Simulation summary

formula & symmetry & case & theory & remark & result & experimental value \\
\hline
orthorhombic CoNi$_3$Si$_8$ & Pmmm & +2% equibiaxial strain in (001) & PBE & - & longest Si bond length in the first coordination shell 2.383 angstrom; (001) out-of-plane strain -1.435 % & - \\
rhombohedral In$_2$CTe & R3m & +1.5% equibiaxial strain in (0001) & PBEsol & - & mean atomic volume 24.9 Å^3/atom & - \\
tetragonal Nb$_2$CN & P4/mmm & +0.5% equibiaxial strain in (001) & PBEsol & - & electronic density of states near the Fermi level (within about 0.2 eV) 0.432 states/eV per atom; average band velocity magnitude at E$_F$ 8.013 10⁵ m/s; strain-induced change in total energy 1.059 meV/atom; mean in-plane normal stress in the tension-positive convention 3.641 GPa & - \\
tetragonal NaLaMn$_2$O$_6$ & P4/mmm & uniaxially strained by +0.8% along [110] & PBEsol & not the ground state & max. atomic spin moment m$_s$ 2.630 μ_B; strain-induced change in total energy 0.507 meV/atom; uniaxial normal stress (compression negative) 2.101 GPa & - \\
hexagonal Ti$_5$Ga$_4$ & P6$_3$/mcm & uniaxially strained by +2% along [0001] & optB88-vdW & - & electronic density of states near the Fermi level (within about 0.4 eV) 1.109 states/eV per atom & - \\
hexagonal K$_{10}$N$_3$Br & P$\bar{6}$m2 & - & PET-OMAD-S (machine-learned potential) & - & enthalpy of formation 0.16 eV per atom & - \\
LaCuCoGe2 & I-4m2 & - & LDA & doubtful: it includes the strain energy of another functional's geometry & enthalpy of formation -0.55 eV per atom & - \\
ordered In$_{0.125}$Ga$_{0.125}$Al$_{0.75}$N & C2/m & - & MACE-MPA-0 (machine-learned potential) & - & enthalpy of formation -0.82 eV per atom & - \\
monoclinic IrPtGeSi & P2$_1$/m & uniaxially strained by -1.5% along [010] & PBEsol & - & longest Pt bond length in the first coordination shell 2.803 angstrom; average strain perpendicular to the loading direction 0.475 % & - \\
SnSb2Te4 & - & sheet, +2.4% biaxial strain in its plane & PET-OMAD-S (machine-learned potential) & without LO-TO splitting & top zone-centre optical mode 154 cm⁻¹ & - \\
rhombohedral Cd$_2$Zn$_3$S$_4$Se & R3m & -3.6% equibiaxial strain in (0001) & PET-OMat-S (machine-learned potential) & - & strain-induced change in total energy 20.89 meV/atom; mean in-plane normal stress in the tension-positive convention -4.207 GPa & - \\
rhombohedral AgAlSSe & R3m & +1.5% equibiaxial strain in (0001) & PET-OMAD-S+D3(BJ) (machine-learned potential) & without LO-TO splitting & top zone-centre optical mode 521 cm⁻¹ & - \\
W2MoVS8 & Pmm2 & - & PBE+D3(BJ) & - & longest V bond length in the first coordination shell 2.367 angstrom & - \\
zinc-blende aluminum arsenide & - & - & LDA & - & calculated band gap E$_g$ 1.31 eV & band gap 2.17 eV (298 K) \\
KSrSnBiO6 & F-43m & - & PBE & - & mean atomic volume 14.6 Å^3/atom & - \\
rhombohedral HfSiC$_2$ & R3m & - & PBE & - & lowest optical-branch frequency at the BZ center (negative for an imaginary mode) 131.1 cm⁻¹; average ε$_∞$ 11.85; static refractive index n(0) averaged over directions 3.443 & - \\
monoclinic SnGeSi$_2$O$_8$ & C2 & - & MACE-MPA-0 (machine-learned potential) & - & Hill-averaged shear modulus G$_H$ 24.59 GPa; polycrystalline Young's modulus (Hill) 50.40 GPa & - \\
orthorhombic Sc$_2$InGaN$_4$ & Pmm2 & - & PBE & - & enthalpy of formation -0.81 eV per atom & - \\
orthorhombic Ca$_2$Zn$_3$O$_5$ & Immm & under an applied pressure of 4 GPa & MACE-MPA-0 (machine-learned potential) & - & mean atomic volume 11.9 Å^3/atom & - \\
monoclinic In$_2$Ga$_5$As$_7$ & Cm & 48% unlike-species pairs, Cm ordering & PET-MAD-S 1.6 (machine-learned potential) & without LO-TO splitting & top zone-centre optical mode 260 cm⁻¹ & - \\
ScGe2SbSe5 & P3m1 & - & LDA & - & enthalpy of formation -0.69 eV per atom & - \\
Cr3Si-type Mo$_3$Os & - & - & PBE & - & lowest optical-branch frequency at the BZ center (negative for an imaginary mode) 90.80 cm⁻¹ & - \\
cubic FeCo & Pm$\bar{3}$m & lattice parameters set to FePd values & PBEsol & - & average nearest-neighbour interatomic distance 2.597 angstrom; average Co-site bond length (8 nearest neighbors) 2.597 angstrom & - \\
trigonal InGa$_3$N$_4$ & P3m1 & -0.5% equibiaxial strain in (0001) & GW (G0W0@PBE) & - & calculated band gap E$_g$ 1.23 eV & InGa3N4 (alloy, P63mc): band gap 2.55 eV (film, 105 nm, 295 K, optical transmission) \\